formula, space group, case, functional, remark, result, experiment
orthorhombic RbTaF6 (rubidium hexafluorotantalate(V)), "Cmme, #67", P = 2.5 GPa, rVV10, doubtful, m_e* 8.98 m_0, -
monoclinic MoS5Se3Sn3, "Cm, #8", -, mBEEF, -, theoretical E_gap 0.00 eV, -
orthorhombic Ge4Hf3Ru4, "Immm, #71", -, r²SCAN, -, ΔE_f -0.59 eV/atom, -
rhombohedral F6ITl, "R-3m, #166", in the CsIF6 lattice, HSE06, -, theoretical smallest direct gap 4.879 eV; median optical transition energy 9.210 eV, -
β-indium(II) selenide, -, P = 0.5 GPa, HSE06+D3, without LO-TO splitting, highest phonon wavenumber at q = 0 (without LO–TO splitting) 233 cm⁻¹, "InSe (P63/mmc) at ambient pressure: highest zone-centre phonon 226.7 cm⁻¹ (single crystal, Raman)"
tetragonal CuHgNaSnTe4, "I-4, #82", -, PBEsol, -, average volume per atom 33.1 Å³/atom, -
cubic GaMnPd2, "Fm-3m, #225", -, OFR2, -, ΔE_f -0.47 eV/atom, formation enthalpy -218 kJ/mol (L21)
tetragonal Co5Ni2PdPt2, "P4/mmm, #123", -, MS-B86bl, -, net magnetization 1.18 μB/atom, -
tetragonal Al3CoPtRh3, "P4mm, #99", -, PBEsol+DMFT, -, theoretical E_gap 0.00 eV, -
Ti6PtIn, Pm-3, at 6 GPa, PBEsol, -, theoretical E_gap 0.00 eV, -
tetragonal CdMg2SnTe4, "I-4, #82", -, LDA, -, theoretical E_gap 0.80 eV, -
PdCo2RhO6, R3, R3 order with 75% unlike pairs, PBEsol, -, net magnetization 0.09 μB/atom, -
PtSn4-type IrSn4, -, "+2% uniaxial deformation along [001], cell otherwise fixed", r²SCAN, -, mean distance to the closest neighbouring atom 2.764 Å; shortest center-to-vertex distance in the Ir coordination polyhedron 2.764 Å; largest Ir–ligand distance in the first coordination shell 2.789 Å, -
cubic Al (aluminium), "Fm-3m, #225", -, r²SCAN, -, electronic density of states near the Fermi level (within about 0.2 eV) 0.369 states/eV per atom; ⟨v_F⟩ 14.87 10⁵ m/s; isotropic shear modulus μ (Hill approximation) 40.95 GPa; E_Hill 107.1 GPa; ΔE relative to Pm-3n -89.01 meV atom⁻¹; Poisson's ratio (Voigt–Reuss–Hill average) 0.307, "shear modulus 26.2 GPa (fcc, 99.996 mass% purity), Young's modulus 70 GPa (fcc), Poisson's ratio 0.345 (isotropic)"
HfVNi4, Pmmn, -, vdW-DF-cx, doubtful: it includes the strain energy of another functional's geometry, ΔE_f -0.33 eV/atom, -
SnSi3Sb4S4, P1, -, PET-OMat-S+D3(BJ) (machine-learned potential), without LO-TO splitting, highest phonon wavenumber at q = 0 (without LO–TO splitting) 506 cm⁻¹, -
trigonal S2Se2Te2Zr3, "P-3m1, #164", -, r2SCAN+D3(BJ), -, average volume per atom 26.3 Å³/atom, -
hexagonal AlCo6GaSi4, "P6/mmm, #191", -, PET-OMat-S (machine-learned potential), without LO-TO splitting, highest phonon wavenumber at q = 0 (without LO–TO splitting) 470 cm⁻¹, -
orthorhombic FePdPt2, "Imm2, #44", in the Pt2FeCo lattice, PBEsol, -, mean distance to the closest neighbouring atom 2.515 Å; average nearest-neighbor distance at the 2-coordinate Pd site 2.491 Å, -
Hf2TaS5Te, P3m1, -, HSE06+D3(BJ), -, theoretical E_gap 0.00 eV, -
rhombohedral Cs3F6Rh, "R-3, #148", -, optB88-vdW, -, average volume per atom 21.2 Å³/atom, -
CrRu3Co2, Amm2, -, r²SCAN, -, ΔE_f 0.20 eV/atom, -
cubic AlC2SnZr6, "Fm-3m, #225", -, HSE06, -, electronic density of states near the Fermi level (within about 0.2 eV) 0.467 states/eV per atom, -
tetragonal Fe5Ge7, "I4mm, #107", -, MS-PBEl, -, electronic density of states near the Fermi level (within about 0.4 eV) 0.471 states/eV per atom; degree of spin polarisation around E_F -42.99 %; largest on-site spin moment 1.826 μ_B, -
monoclinic As2CaGeO8, "C2/m, #12", -, PBEsol, -, compression modulus 71 GPa, -
orthorhombic CuNiY, "Pmma, #51", ε_biax = -1% in the (100) plane, LDA, -, average volume per atom 16.5 Å³/atom, -
orthorhombic AuNbSb3Ta, "I2_12_12_1, #24", -, LDA, doubtful: it includes the strain energy of another functional's geometry, ΔE_f -0.09 eV/atom, -
CdNi2Br6, P-31m, -, LDA, -, average volume per atom 23.2 Å³/atom, -
cubic RhSbU, "F-43m, #216", -, HSE06, -, theoretical E_gap 0.00 eV, -
tetragonal HfPt8, "I4/mmm, #139", -, MACE-MPA-0 (machine-learned potential), -, lowest q = 0 optical phonon frequency ν_opt (minus sign if imaginary) 74.14 cm⁻¹, -
trigonal As2O6Ra, "P-31m, #162", "+2.4% uniaxial deformation along [1-100], cell otherwise fixed", SOGGA, -, m_e* 0.40 m_0, -
tetragonal LiPt3Sn4Sr2, "P-4m2, #115", in the Sr2Pt3CuSn4 lattice, r²SCAN, -, mean distance to the closest neighbouring atom 2.829 Å; average nearest-neighbor distance at the 4-coordinate Li site 2.683 Å, -